Computed values

compound & symmetry & system & method & result & observed \\
\hline
GaInN2 & P3m1 & - & PBE0 & computed lowest direct band-gap energy E_dir 2.150 eV & In0.5Ga0.5N (alloy, wurtzite, P63mc): band gap 1.75 eV (film, 295 K, optical absorption) \\
monoclinic Sr2ZrSnO6 & C2/m, monoclinic & under biaxial strain of +0.75% in the (001) plane & rigid-ion Morse (force field) & energy difference ΔE with respect to the unstrained lattice 1.313 meV per atom; mean in-plane normal stress in the tension-positive convention 2.028 GPa & - \\